According to WC, O<sub>4</sub>TaY (Cmmm) has a computed E<sub>g</sub> of 2.69 eV. Experimentally, O4TaY (phase not stated) has an optical gap of 5.2 eV (luminescence excitation spectrum).
At the PBE level, AgCa<sub>2</sub>In (Amm2) shows a density of states within about 0.2 eV of the Fermi energy of 0.842 states/eV per atom and a mean Fermi velocity ⟨v<sub>F</sub>⟩ of 3.932 10⁵ m/s.
At the PBEsol level, LiO<sub>2</sub>V (P4/mmm) (remark: not the ground state) shows an enthalpy of formation of -2.25 eV atom⁻¹.
At the LDA level, In<sub>2</sub>LiNaTe<sub>2</sub> (P-3m1) (remark: doubtful: it includes the strain energy of another functional's geometry) shows an enthalpy of formation of -0.35 eV atom⁻¹.
According to PBEsol, ordered Hf<sub>0.5</sub>Zr<sub>0.5</sub>O<sub>2</sub> (P-4m2) ((001) biaxial strain, ε = -1.5%) has a cell volume per atom of 10.7 Å^3/atom.
According to RPBE, BaMg2P2 (P-3m1) has a cell volume per atom of 26.1 Å^3/atom.
At the PBEsol level, O<sub>4</sub>SiTi (Cmmm) (in the GeSiO<sub>4</sub> lattice) (remark: without LO-TO splitting) shows a highest-frequency Γ mode without LO–TO splitting of 924 1/cm.
According to PBEsol, Hf<sub>2</sub>NbO<sub>8</sub>Ti (P-4m2) has a magnetization M of 0.00 μB per atom.
According to PET-MAD-S 1.6 (machine-learned potential), Al4Sb2AsP (P-42m) (remark: without LO-TO splitting) has a highest-frequency Γ mode without LO–TO splitting of 371 1/cm.
At the MACE-MPA-0 (machine-learned potential) level, BaO<sub>6</sub>Pb<sub>2</sub>Sr (P4/mmm) shows a C<sub>44</sub> of 38.41 GPa, a ν<sub>H</sub> of 0.287, an isotropic aggregate V<sub>P</sub> of 4.810 km/s, an isotropic aggregate V<sub>S</sub> of 2.627 km/s and a θ<sub>D</sub> from the mean sound velocity of 345.5 K.
According to rigid-ion Morse (force field), Co<sub>7</sub>MgO<sub>8</sub> (P3m1) (-0.75% [0001] uniaxial strain) (remark: not the ground state) has a ΔE vs. the undeformed cell of 0.131 meV/atom and a uniaxial stress σ (positive in tension) of -0.455 GPa.
According to LDA, GeNb3C3Sn (Pmm2) has a density of states within about 0.2 eV of the Fermi energy of 0.401 states/eV per atom.
According to PBE, CoCu<sub>5</sub>Sn<sub>2</sub> (Pmm2) (pressure: 2.5 GPa) has a unit-cell edge length a of 4.293 Å, a unit-cell edge length b of 5.353 Å, a lattice constant c of 4.843 Å, a volumetric mass density of 9.161 g/cm^3 and a mean nearest-neighbor separation of 2.595 Å.
According to LDA, a two-dimensional (2D) nanosheet of WReS₃Se has a density of states within about 0.2 eV of the Fermi energy of 0.530 states/eV per atom.
According to PBE+D3, As<sub>2</sub>BeSi (R3m) has a computed E<sub>g</sub> of 0.00 eV.
At the revPBE level, CaLaO<sub>6</sub>Ru<sub>2</sub> (Fm-3m) shows a density of states within about 0.2 eV of the Fermi energy of 0.495 states/eV per atom, a spin polarization P close to the Fermi level of -48.64 % and a maximum spin magnetic moment on a single atom of 1.197 μ_B.
According to r2SCAN, LaGaAl2Sb4 (Cm) has a volumetric mass density of 5.037 g/cm^3, a mean nearest-neighbor separation of 2.715 Å, a unit-cell edge length a of 15.36 Å, a unit-cell edge length b of 4.490 Å, a lattice constant c of 7.171 Å and a β (conventional cell) of 92.11 deg.
According to PBE+D3(BJ), S<sub>4</sub>SnW (P-3m1) has a cell volume per atom of 19.6 Å^3/atom.
According to PBE, AuI (Cmcm) has a density of states within about 0.2 eV of the Fermi energy of 0.355 states/eV per atom and a mean Fermi velocity ⟨v<sub>F</sub>⟩ of 4.535 10⁵ m/s.
According to PBE, W2RhCoAl4 (R-3m) (at 12 GPa) has a magnetization M of 0.34 μB per atom.
At the PBE level, HfHgNSb (P3m1) shows a volumetric mass density of 8.374 g/cm^3 and a mean nearest-neighbor separation of 2.293 Å.
At the r2SCAN+rVV10 level, BiO<sub>6</sub>Pb<sub>2</sub>Ta (Pmm2) (remark: doubtful: it includes the strain energy of another functional's geometry) shows an enthalpy of formation of -1.90 eV atom⁻¹.
According to LDA, h-NSc (P6<sub>3</sub>/mmc) has a cell volume per atom of 12.7 Å^3/atom. In experiments on NSc (Fm-3m), the volume is 11.46 Å³/atom (diffraction).
At the BLYP level, TaW<sub>2</sub> (Fmmm) shows a density of states within about 0.2 eV of the Fermi energy of 0.444 states/eV per atom and a mean Fermi velocity ⟨v<sub>F</sub>⟩ of 8.112 10⁵ m/s.